DFT results

Within GGA-PBE, rhombohedral HfZr4CN4 (R3m) ((0001) in-plane biaxial strain of -1.5%) is found to have a strain perpendicular to the (0001) plane of 1.178 %. GeSb2Te4 (I-4m2) was studied in GGA-PBE (remark: doubtful: it includes the strain energy of another functional's geometry), where its formation energy equals 0.00 eV per atom. In the lab, GeSb2Te4 (layered tetradymite-like, R-3m) shows a formation enthalpy of -79.14 kJ/mol (298 K, silver-saturated, extrapolated from 455-505 K, EMF of galvanic cells). Within LDA, wurtzite BN (uniaxial strain ∥ [1-100]: +2.4%) is found to have a V/N of 5.9 Å³/atom. As measured, unstrained BN (F-43m) has a volume of 5.91 Å³/atom (diffraction). RhCo (Pm-3m) was studied in GGA-PBEsol, where its spin polarization near the Fermi level equals -57.00 %. 2H-WSSe (+5.4% [0001]/[11-20] shear strain) was studied in PBE+D3(BJ), where its strain energy equals 3.576 meV/atom and its shearing stress (τ) equals 1.043 GPa. Within PET-OMat-S (machine-learned potential), tetragonal potassium lanthanum tin oxide (KLaSn2O6) (P4/mmm) ((110) in-plane biaxial strain of +1%) is found to have a strain energy of 2.363 meV/atom and a mean biaxial stress (tension positive) of 2.688 GPa. orthorhombic titanium tantalum silicide (TiTaSi4) (F222) was studied in LDA, where its formation energy equals -0.61 eV per atom. Within AM05, kesterite-type Cu2ZnGeTe4 ((001) in-plane biaxial strain of +1.6%) is found to have a strain energy of 2.919 meV/atom and a mean biaxial stress (tension positive) of 1.087 GPa. Within GGA-PBE, orthorhombic ordered W0.5Mo0.5C (Pmm2) (uniaxial strain ∥ [010]: -0.8%) is found to have a V/N of 10.4 Å³/atom. Te (Pm-3m) was studied in r²SCAN, where its B0 equals 55 GPa. Experiment gives Te (hexagonal, P3121) a bulk modulus of 23.02 GPa. Within GGA-PBEsol, MoC (P4/nmm) (at 10 GPa) is found to have a near-Fermi-level density of states (DOS, window half-width ≈ 0.2 eV) of 0.485 states/eV per atom, a mean Fermi velocity ⟨vF⟩ of 6.318 10⁵ m/s and an enthalpy difference with respect to the NiAs-type structure of 124.5 meV/atom. Within GGA-PBEsol, HfVCo2Si2 (Pmc21) (remark: doubtful: it includes the strain energy of another functional's geometry) is found to have a formation energy of -0.76 eV per atom. orthorhombic Zr3GeO8 (Amm2) (lattice parameters set to Zr3HfO8 values) was studied in GGA-PBEsol (remark: doubtful), where its hole effective mass mh* harmonically averaged over directions equals 2.529 m_e. Within GGA-PBE, monoclinic ordered Hf0.25Ti0.75O2 (C2/m) is found to have a V/N of 11.2 Å³/atom. cubic Rh (Fm-3m) was studied in GGA-PBEsol, where its density equals 12.66 g/cm^3, its lattice constant a equals 3.779 Å and its Rh-site bond length averaged over the 12 nearest neighbours equals 2.672 Å. In the lab, it shows a density of 12.41 g/cm³ (wrought metal) and a = 3.8 Å (fcc, 298 K). AlB3N3As (Pmm2) was studied in PBE+D3(BJ), where its formation energy equals -0.20 eV per atom. trigonal copper indium aluminum oxide (Cu2InAlO4) (P-3m1) ((10-10) in-plane biaxial strain of -1%) was studied in PET-OMAD-S+D3(BJ) (machine-learned potential), where its frequency of the lowest Γ-point optical mode (negative values denote imaginary frequencies) equals 31.02 cm-1. monoclinic TaNi3GeSi3 (Pm) ((001) in-plane biaxial strain of +1.5%) was studied in revTPSS, where its V/N equals 13.2 Å³/atom. Within GGA-PBE, rutile-type CoF2 ((001) in-plane biaxial strain of -3%) is found to have a net magnetic moment μ of 0.00 μB/atom. Within PET-OMAD-S (machine-learned potential), orthorhombic PtAuSn8 intermetallic (C222) ((010) in-plane biaxial strain of +2.4%) is found to have a strain energy of 8.049 meV/atom and a mean biaxial stress (tension positive) of 2.230 GPa. Within r²SCAN, tetragonal ruthenium nickel germanide (RuNiGe2) (P4/mmm) is found to have a V/N of 13.1 Å³/atom. tetragonal strontium lead titanium oxide (Sr2PbTi3O9) (P4/mmm) (at 4 GPa) was studied in GGA-PBE, where its computed band gap Eg equals 1.87 eV. Within LDA, trigonal ordered Cd0.5Mg0.5S (P3m1) is found to have a computed min. direct gap of 1.646 eV. trigonal ordered Mg0.5Hg0.5Te (P3m1) was studied in WC, where its frequency of the lowest Γ-point optical mode (negative values denote imaginary frequencies) equals 28.19 cm-1. Within GGA-PBE, hexagonal titanium tungsten nitride (TiWN2) (P-6m2) ((0001) in-plane biaxial strain of +2%) is found to have a V/N of 10.2 Å³/atom. monoclinic CoAgCu2 intermetallic (P2/m) was studied in PET-OMat-S (machine-learned potential), where its G_VRH equals 47.25 GPa, its polycrystalline Young's modulus (Hill) equals 126.5 GPa, its Poisson's ratio (Voigt–Reuss–Hill average) equals 0.339, its longitudinal wave speed cL in a polycrystal equals 4.574 km s⁻¹, its aggregate shear-wave velocity VS equals 2.258 km s⁻¹ and its Debye temperature from elastic wave velocities equals 319.6 K. Within LDA, cubic rubidium fluoride (RbF) (Fm-3m) (remark: without LO-TO splitting) is found to have a top zone-centre optical mode of 174 cm-1. Experiment gives it a highest zone-centre phonon of 156 cm⁻¹ (far-infrared reflection). rhombohedral InAl3P2As2 (R3m) was studied in GGA-PBE, where its computed band gap Eg equals 1.45 eV. Within revPBE, α-cristobalite SiO2 (P41212) is found to have a formation energy of -2.70 eV per atom. Experimentally, SiO2 (P41212) has a formation enthalpy of -908.3 kJ/mol (298 K). Within PBEsol0, Ba3In2O3Se3 (Imm2) is found to have a computed min. direct gap of 1.809 eV. Within GGA-PBEsol, orthorhombic BaTiO3 (uniaxial strain ∥ [010]: +1.5%) is found to have a static relative permittivity of 129.5. Measurements on unstrained BaTiO3 (orthorhombic perovskite, Amm2) find a static permittivity of 800 (213 to 268 K, approximate, below 100 MHz). trigonal Zn3S2Se (P3m1) ((0001) in-plane biaxial strain of +3%) was studied in HSE06@PBE, where its computed band gap Eg equals 2.42 eV.